r²SCAN run on RhGe₁₃Si₁₇P in Pm, no. 6 finished: mean atomic volume = 21 A^3/atom
r²SCAN run on Ni₃Rh₂Ir₂ intermetallic in C2/m, no. 12 finished: mean atomic volume = 13 A^3/atom
r²SCAN run on glaserite-type K₃NaMo₂O₈ in P-3m1, no. 164 finished: mean atomic volume = 17 A^3/atom [lab value: K3NaMo2O8 (C2/c): volume = 17.14 Å³/atom (290 K, diffraction)]
r2SCAN+U run on Na2Ba3Cr4F20 in P21/c finished: mean atomic volume = 14 A^3/atom [lab value: volume = 14.05 Å³/atom (diffraction)]
r²SCAN run on terbium cobalt germanide (Tb₂Co₃Ge₅) in Ibam, no. 72 finished: mean atomic volume = 16 A^3/atom
r2SCAN+U+rVV10 run on rubidium potassium manganese chloride (RbK₂MnCl₆) in P2₁/c, no. 14 finished: mean atomic volume = 29 A^3/atom
r²SCAN run on Ba₅AuIn₄ intermetallic in P4/mmm, no. 123 finished: mean atomic volume = 37 A^3/atom
r2SCAN+rVV10 run on BaHfSe3 in P-1 finished: mean atomic volume = 28 A^3/atom
r²SCAN run on scandium ruthenium boride (ScRuB₄) in Pbam, no. 55 finished: mean atomic volume = 9 A^3/atom
r²SCAN run on strontium gold aluminum silicide (Sr₂AuAl₄Si₃) in P-4m2, no. 115 finished: mean atomic volume = 21 A^3/atom
r²SCAN run on Y₆As₃P₂Se in C2/m, no. 12 finished: mean atomic volume = 24 A^3/atom
r2SCAN+U run on lanthanum nickel fluoride (LaNiF₇) in P2₁/c, no. 14 finished: mean atomic volume = 14 A^3/atom